DFT results

compound  symmetry  case  theory  remark  result  experimental value
YPdTl  P-62m  -  r2SCAN  -  density 9.99 g/cm³; cohesive energy 4.16 eV/atom; states at Fermi level 0.748 per eV per atom  -
trigonal Li₂CuO₃  P3₁12, #151  -  r2SCAN  -  density 4.28 g/cm³; energy above competing phases 80 meV/atom; cohesive energy 3.88 eV/atom  -
tetragonal InGaF₄  P4/mbm, #127  -  HSE06  -  calculated band gap 4.03 eV  -
Rb2PdI2Br4  I4/mmm  -  r²SCAN+rVV10  -  density 4.72 g/cm³; energy above competing phases 11 meV/atom; cohesive energy 2.71 eV/atom  -
hexagonal LiAg₃SeS  P6̄m2, #187  -  r2SCAN  -  calculated least direct gap 1.01 eV  -
trigonal Ba₆Ru₃Rh₇In₂  P3̄m1, #164  -  the learned potential PET-MAD, at its own relaxed structure and not DFT's  -  volume in a learned potential, at its own relaxed structure 21.40 Å³ per atom; formation energy in a learned potential, at its own relaxed structures -0.071 eV per atom; energy above rivals in a learned potential, at its own relaxed structures 262 meV per atom  -
ZrNbNi2  Pmma  -  r2SCAN  -  magnetic moment 0.20 μB per atom  -
trigonal Cr₃SeI₇  P3m1, #156  -  r²SCAN+rVV10  -  largest atomic moment 2.99 μB; magnetisation 0.30 T; lead of parallel spins over the best other order 2 meV per magnetic atom  -
monoclinic NiVO(AsO₄)  C2/c, #15  -  r²SCAN+U  the magnetic order is undecided  largest atomic moment 1.71 μB; magnetisation 0.50 T; lead of parallel spins over the best other order 0.0 meV per magnetic atom  -
tetragonal MnFe₂S₄  I4̄, #82  -  PBE  -  magnetic moment 0.71 μB per atom  -
tetragonal FeV₂O₄  -  -  r²SCAN+U  -  formation energy -2.25 eV per atom  -
orthorhombic K₂BiAs  P2₁2₁2₁, #19  -  HSE06  -  calculated band gap 1.01 eV  -
Rb3YCl6  Fm-3m  -  an optimally tuned hybrid (PBE-based)  -  tuned share of exact exchange at short range 50.1 %; spread of the Wannier function that it's tuned on 1.41 Å²  -
orthorhombic Mo₂Ir  Cmcm, #63  -  r²SCAN+rVV10  -  formation energy 0.01 eV per atom  -
NaMnFeH7  R3m  -  PBE  -  formation energy 0.09 eV per atom  -
cubic NdMg₇  Fm3̄m, #225  -  PBE  4f moments left out  largest atomic moment 0.47 μB; magnetisation 0.11 T; size of the spin polarisation at Fermi level 21 %; lead of parallel spins over the best other order 88 meV per magnetic atom  -
orthorhombic germanium dioxide  Cmcm, #63  -  HSE06  -  calculated band gap 3.27 eV  GeO2 (rutile, P42/mnm): band gap 4.68 eV (10 K, optical absorption)
hexagonal Rb₃Bi  P6₃/m, #176  -  r2SCAN  -  magnetic moment 0.00 μB per atom  -
monoclinic MoP₂O₈  C2, #5  -  the learned potential PET-MAD, at its own relaxed structure and not DFT's  -  volume in a learned potential, at its own relaxed structure 12.75 Å³ per atom; formation energy in a learned potential, at its own relaxed structures -2.161 eV per atom; energy above rivals in a learned potential, at its own relaxed structures 12 meV per atom  -
triclinic Bi₂Br₃F₃  P1, #1  non-spin-polarized  PBE  -  formation energy -1.54 eV per atom  -
monoclinic Sr₂RhSbO₆  P2₁/c, #14  -  PBE  -  formation energy -1.86 eV per atom  -
BeAl2O4  Fd-3m  -  r2SCAN  -  volume 8.1 Å³ per atom  BeAl2O4 (Pnma): volume 8.12 Å³/atom (298 K, diffraction)
Li2SiH4Cl2  P3  -  r²SCAN+rVV10  -  volume 16.2 Å³ per atom  -
cubic Na₂Fe₃SbO₈  P4₃32, #212  -  r²SCAN+U  -  volume 12.0 Å³ per atom  -